{"compound": "Gd2S2Te", "space_group": "P-3m1", "system": "on the lattice of Ac2S2Te", "method": "PBEsol+U+SOC", "magnetic moment [μB/atom]": 2.8}
{"compound": "As2 Au4 Sc1", "space_group": "P4₂/mnm", "method": "DFT-r2SCAN", "density of states within about 0.4 eV of the Fermi level [states/eV per atom]": 0.350}
{"compound": "Ti5 W4", "space_group": "P3̄m1", "method": "PET-OMat-S (machine-learned potential)", "elastic constant C44 [GPa]": 26.83, "Poisson's ratio (Hill average)": 0.408, "longitudinal speed of sound in a polycrystal [km/s]": 4.253, "transverse speed of sound in a polycrystal [km/s]": 1.678, "elastic Debye temperature [K]": 223.1}
{"compound": "Ba1 Bi1 Hg1 Na1", "space_group": "F4̄3m", "system": "+0.5% (111) biaxial strain", "method": "DFT-PBEsol", "calculated smallest direct gap [eV]": 0.699}
{"compound": "β-InSe", "system": "shear strain of +2.4% between the [11̄00] and [112̄0] directions", "method": "evGW@r2SCAN", "calculated smallest direct gap [eV]": 1.547, "experimental value": "InSe (P63/mmc): band gap 1.34 eV (as the energy of the lowest free exciton, at 17 K, by optical absorption, on a single crystal)"}
{"compound": "Al2 Co1 Fe1", "space_group": "I4₁/amd", "method": "DFT-PBEsol", "bulk modulus [GPa]": 193}
{"compound": "Ga1 P1 W1", "space_group": "C2", "system": "+3% (001) biaxial strain", "method": "WC", "density of states within about 0.2 eV of the Fermi level [states/eV per atom]": 0.314}
{"compound": "HfTi3Si2C6", "space_group": "P3m1", "method": "TASK", "hole mass (harmonic mean over directions) [m_e]": 1.511}
{"compound": "Ge1 S1 Se3 Sn1", "space_group": "P2₁/m", "system": "+4.5% (100) biaxial strain", "method": "B1WC", "remark": "doubtful", "calculated band gap [eV]": 0.9}
{"compound": "C₁₃H₉BrN₂O₂Te", "space_group": "P2₁/c", "method": "optPBE-vdW", "remark": "doubtful: it includes the strain energy of another functional's geometry", "formation energy [eV/atom]": -0.1}
{"compound": "FePt2Ni6", "space_group": "C2/m", "method": "DFT-HSE06", "magnetic moment [μB/atom]": 1.0}
{"compound": "Sc2Bi2TeSe", "space_group": "P4mm", "method": "MS1", "remark": "doubtful: it includes the strain energy of another functional's geometry", "formation energy [eV/atom]": -0.9}
{"compound": "Ti6CoPd", "space_group": "I4/mmm", "method": "r2SCAN-L", "density of states within about 0.2 eV of the Fermi level [states/eV per atom]": 1.206}
{"compound": "Ga2 In4 La1 Pt1", "space_group": "P4/mmm", "system": "-1.5% (001) biaxial strain", "method": "DFT-r2SCAN", "density of states within about 0.2 eV of the Fermi level [states/eV per atom]": 0.254, "energy relative to the unstrained cell [meV/atom]": 3.634, "mean in-plane stress, positive in tension [GPa]": -1.728}
{"compound": "Ag2 As1 Sc1 Se4", "space_group": "Imma", "method": "PET-MAD-S 1.6 (machine-learned potential)", "volume [Å³/atom]": 22}
{"compound": "F8 Lu1 Sr1 Y1", "space_group": "C2/m", "method": "DFT-HSE06", "remark": "doubtful: the cells may differ in a second way, such as a distortion that only some of them made, so their differences needn't come from the stated change", "energy relative to the C2 order [meV/atom]": -1.723}
{"compound": "Ge2 Nb1", "space_group": "I4/mmm", "system": "+1.5% (001) biaxial strain", "method": "MACE-MPA-0 (machine-learned potential)", "volume [Å³/atom]": 17}
{"compound": "Ag3 In1 Pd3 Sb1", "space_group": "Imm2", "system": "+2.4% (010) biaxial strain", "method": "DFT-r2SCAN", "volume [Å³/atom]": 18}
{"compound": "Br6 Na2 Pd1", "space_group": "R3̄", "method": "MN12-SX", "calculated band gap [eV]": 1.8}
{"compound": "Mo1 Ta5", "space_group": "Cmmm", "system": "at p = 16 GPa", "method": "SevenNet-0 (machine-learned potential)", "volume [Å³/atom]": 17}
{"compound": "As1 Sb2 Te1", "space_group": "C2/m", "system": "P2/m site ordering, fraction of unlike pairs = 50%", "method": "DFT-HSE06", "remark": "doubtful: it includes the strain energy of another functional's geometry", "energy relative to the R-3m order [meV/atom]": 0.571}
{"compound": "Ba1 Hf1 N2", "space_group": "P4/nmm", "method": "DFT-PBEsol", "remark": "doubtful", "hole mass (harmonic mean over directions) [m_e]": 0.855}
{"compound": "K2 N4 Ti1 W1", "space_group": "I4̄", "method": "PBEsol0+SOC", "bulk modulus [GPa]": 64}
{"compound": "Fe1 O3 Sb1", "space_group": "Pnma", "method": "DFT-PBEsol", "remark": "not the ground state; doubtful", "reflectance at 589 nm [%]": 31.16, "refractive index at 589 nm": 2.119, "extinction coefficient at 589 nm": 1.608, "refractive index at 193 nm": 1.934, "extinction coefficient at 193 nm": 1.809}
{"compound": "Co2 Ni1 Si5 Ti1", "space_group": "P3m1", "method": "MS2", "remark": "doubtful: it includes the strain energy of another functional's geometry", "formation energy [eV/atom]": -0.4}
{"compound": "Cr2 Mo1 W1 Zr2", "space_group": "C2/m", "method": "MACE-MPA-0 (machine-learned potential)", "volume [Å³/atom]": 17}
{"compound": "Bi1 Hg2 In1 Sr1", "space_group": "C2/m", "system": "+1% (010) biaxial strain", "method": "MACE-MPA-0 (machine-learned potential)", "energy relative to the unstrained cell [meV/atom]": 0.648, "mean in-plane stress, positive in tension [GPa]": 0.339}
{"compound": "Ag5 Al4 Mg1", "space_group": "P4/mmm", "method": "HSE12s", "calculated band gap [eV]": 0.0}
{"compound": "Ni1 S6 Ti3", "space_group": "R3̄", "system": "+3% [11̄00] uniaxial strain, lateral dimensions fixed", "method": "PET-OMAD-S (machine-learned potential)", "energy relative to the unstrained cell [meV/atom]": 6.303, "uniaxial stress, positive in tension [GPa]": 4.147}
{"compound": "Mo5Fe3Ni2", "space_group": "Cm", "system": "at 10 GPa", "method": "DFT-r2SCAN", "density of states within about 0.2 eV of the Fermi level [states/eV per atom]": 0.834, "spin polarisation near the Fermi level [%]": -16.36, "largest spin moment on one atom [μB]": 2.731}
{"compound": "RuSbP", "space_group": "Pmn21", "method": "SevenNet-l3i5 (machine-learned potential)", "bulk modulus [GPa]": 142}
{"compound": "Au1 Zn5", "space_group": "Cmmm", "method": "MACE-MPA-0 (machine-learned potential)", "shear modulus (Hill average) [GPa]": 16.96, "Young's modulus (Hill average) [GPa]": 47.59, "Poisson's ratio (Hill average)": 0.403, "longitudinal speed of sound in a polycrystal [km/s]": 3.310, "transverse speed of sound in a polycrystal [km/s]": 1.333, "elastic Debye temperature [K]": 181.5}